Computed values

rhombohedral MgHg<sub>2</sub>ZnTe<sub>4</sub> [No. 160], R3m order with 30% unlike pairs by PBEsol+D3 (remark: doubtful: it includes the strain energy of another functional's geometry) → formation energy from the elements -0.27 eV atom⁻¹
TaRh [P21/m] by LDA (VWN) → density of states N(E) averaged over approximately E<sub>F</sub> ± 0.2 eV 0.664 states/eV per atom, ⟨v<sub>F</sub>⟩ 4.696 10⁵ m/s
Sr3CaZr4O12 [P-42m] by DFT-HSE06 → lattice parameter a 5.738 Å, lattice parameter c 8.312 Å, crystal density 5.216 g/cm³, avg. NN distance r<sub>NN</sub> 2.180 Å
tetragonal xenon tetrafluoride [No. 87], +3% shear strain between [001] and [110] by DD-r²SCANH → calculated energy gap 7.93 eV
tetragonal YRu<sub>4</sub>Si<sub>6</sub> [No. 121], -4.5% uniaxial strain along [110], other dimensions held by DFT-r2SCAN → avg. NN distance r<sub>NN</sub> 2.349 Å, minimum distance from Y to its nearest neighbors 2.922 Å, distance from Y to its farthest first-shell neighbor 3.343 Å
Ba2LaTaO6 [R-3], +0.75% uniaxial strain along [1-100] by G0W0+BSE (remark: doubtful) → E<sub>b</sub> (lowest direct exciton) 0.609 eV, BSE refractive index at 589 nm 2.204
monoclinic SrLaAgSe<sub>3</sub> [No. 12], +1.5% biaxial strain in the (010) plane, other dimensions held by DFT-PBEsol → calculated minimum direct band gap 0.880 eV
hexagonal KCdCO<sub>3</sub>Cl [No. 187] by SCAN → formation energy from the elements -1.67 eV atom⁻¹
intermetallic UPd2Al3 [P6/mmm] by DFT-r2SCAN (remark: not the ground state) → bulk modulus B 125 GPa [observed: bulk modulus 159 GPa (powder, 295 K, synchrotron XRD in diamond anvil cell)]
orthorhombic rhodium pernitride [No. 58] by BLYP → calculated energy gap 0.00 eV
Pd3PtNi6 [Pm], Pm order with 54% unlike pairs by DFT-PBEsol → average volume per atom 12.3 Å³ per atom
PbZnTe2 [R3m], +1% biaxial strain in the (0001) plane by DFT (LDA) → direction-averaged hole mass m<sub>h</sub> (harmonic mean) 0.283 m_0, strain energy E<sub>s</sub> 1.029 meV/atom, average of the two in-plane principal stresses (tension taken as positive) 0.484 GPa
kesterite copper zinc tin sulfide, -2.4% uniaxial strain along [110] by SG4 → strain energy E<sub>s</sub> 3.008 meV/atom, uniaxial stress (+ tensile, − compressive) -1.981 GPa
rhombohedral HgZn<sub>3</sub>S<sub>3</sub>Te [No. 160], on the lattice of PbZn3S3Te by DFT-PBEsol → density of states N(E) averaged over approximately E<sub>F</sub> ± 0.2 eV 0.270 states/eV per atom
orthorhombic CaPtSi<sub>3</sub> [No. 65] by TM → density of states N(E) averaged over approximately E<sub>F</sub> ± 0.2 eV 0.326 states/eV per atom
tetragonal CoFeAs [No. 129] by DFT-PBEsol → second-order elastic constant C<sub>13</sub> 124.3 GPa, second-order elastic constant C<sub>33</sub> 389.8 GPa, second-order elastic constant C<sub>44</sub> 57.92 GPa, largest local spin magnetic moment μ<sub>spin</sub> 1.914 μB, isotropic Poisson ratio (VRH) 0.324, longitudinal sound velocity v<sub>l</sub> (polycrystalline) 5.709 km s⁻¹